PBE run on lithium disulfide (Fm-3m) finished: calculated band gap = 0.00 eV
r2SCAN run on YRhSn2 (Cmcm) finished: calculated band gap = 0.00 eV
r2SCAN run on SrTaN2 (R-3m) finished: calculated band gap = 0.00 eV
HSE06 run on alpha-zirconium nitride chloride (Pmmn) finished: calculated band gap = 2.91 eV; vs experiment: ZrNCl (R-3m): band gap = 2.5 eV
r2SCAN run on CaSiP2 (I-42d) finished: calculated band gap = 1.65 eV
HSE06 run on Ta2NbCl7 (I4/m) finished: calculated band gap = 1.35 eV
r2SCAN run on Pr3Al4Si6 (P-3m1) (remark: 4f levels left out) finished: calculated band gap = 0.00 eV
HSE06 run on NiAs-type MgTe (P63/mmc) finished: calculated band gap = 1.50 eV; vs experiment: MgTe (F-43m): band gap = 3.6 eV